Simulation summary

MnSe4Ti [P2/m] was studied in r2SCAN+rVV10, where its K0 equals 35 GPa.
Experiment gives TaN (P-62m) a bulk modulus of 288 GPa (powder, synchrotron X-ray diffraction in a diamond anvil cell). TaN [P-62m] was studied in GGA-PBEsol, where its K0 equals 330 GPa.
Within r2SCAN+rVV10, spinel In2MgSe4 is found to have a K0 of 61 GPa.
SmInS3 [Pmc21] was studied in r²SCAN, where its K0 equals 74 GPa.
ordered Hf0.5Ti1.5N [Amm2] was studied in r2SCAN+rVV10, where its K0 equals 213 GPa.
Within r²SCAN, M′-O4SmTa is found to have a K0 of 163 GPa.
Ga3K [I-4m2] was studied in r2SCAN+rVV10, where its K0 equals 42 GPa.
Within r²SCAN, Th2FeB10 [Pbam] is found to have a K0 of 216 GPa.
Within r2SCAN+rVV10, S2Sc2Se [Fddd] is found to have a K0 of 62 GPa.
O5Sr2Ti2 [P4/mmm] was studied in r²SCAN, where its K0 equals 141 GPa.
Within r2SCAN+rVV10, Hf2N [Pnnm] (without spin polarization) is found to have a K0 of 204 GPa.
Hf2N3Ti [I4/mmm] was studied in r²SCAN, where its K0 equals 276 GPa.